DFT results

[SCAN+rVV10] TiFeSi [P63/mmc], on the lattice of TiFeGe (remark: doubtful): density of states within about 0.2 eV of the Fermi level = 0.806 states/eV per atom, spin polarisation near the Fermi level = -32.27 %, largest spin moment on one atom = 1.421 μB
[HSE12] monoclinic La₄NbAs₂Te [P2/m, No. 10], at the lattice parameters of La₄SbAs₂Te (remark: doubtful: the run may have ended in a false, metastable or unconverged electronic or spin state): density of states within about 0.2 eV of the Fermi level = 0.493 states/eV per atom
[HISS] orthorhombic AlMo₅ [Cmmm, No. 65]: density of states within about 0.2 eV of the Fermi level = 0.658 states/eV per atom
[vdW-DF3-opt2] trigonal SbS [P3̄m1, No. 164], (0001) plane strained biaxially by +1%, remaining dimensions unchanged: energy relative to the unstrained cell = 1.890 meV/atom, mean in-plane stress, positive in tension = 1.189 GPa
[SG4] tetragonal Ta₂Si [I4/mcm, No. 140]: volume = 15.9 Å³/atom
[SCAN] cubic ZrPdAuPb [F4̄3m, No. 216]: density of states within about 0.2 eV of the Fermi level = 0.369 states/eV per atom, mean Fermi velocity = 7.600 10⁵ m/s
[r2SCAN] Hg5STe4 [Imm2], +2% biaxial strain in the (010) plane: energy relative to the unstrained cell = 5.596 meV/atom, mean in-plane stress, positive in tension = 1.329 GPa
[HSE06] B1 AlN, uniaxial strain ε = -3% along [110]: volume = 8.0 Å³/atom; vs expt.: unstrained AlN (P63mc): volume 10.43 Å³/atom (diffraction)
[PBEsol] NiTaF6 [I4/mmm]: volume = 16.3 Å³/atom
[MS-B86bl] cubic BaSrScTiO₆ [F4̄3m, No. 216]: energy of formation = -2.91 eV/atom
[PBEsol] Ba2Sr2SiGeS8 [Pm]: energy of formation = -1.58 eV/atom
[revM11] trigonal Ga₃AlSe₃S [P3m1, No. 156]: calculated smallest direct gap = 6.573 eV
[PBEsol] rhombohedral ScIn₂Al₂N₅ [R3m, No. 160], ordering with R3m symmetry, 10% of pairs unlike: energy relative to the R3m order with 20% unlike pairs = -3.899 meV/atom
[LDA] monoclinic AgSbS₂ [C2/c, No. 15], initial space group Cc: volume = 21.5 Å³/atom; vs expt.: volume 23.17 Å³/atom (diffraction)
[HSE06+D3(BJ)] triclinic C₄H₁₂F₄O₂Se₂Sn₂ [P1̄, No. 2], 2 GPa: calculated band gap = 4.63 eV
[r2SCAN] wurtzite MgTe, +5.4% shear, axes [11̄00] and [112̄0]: hole mass (harmonic mean over directions) = 0.569 m_e, energy relative to the unstrained cell = 4.026 meV/atom, shear stress = 0.708 GPa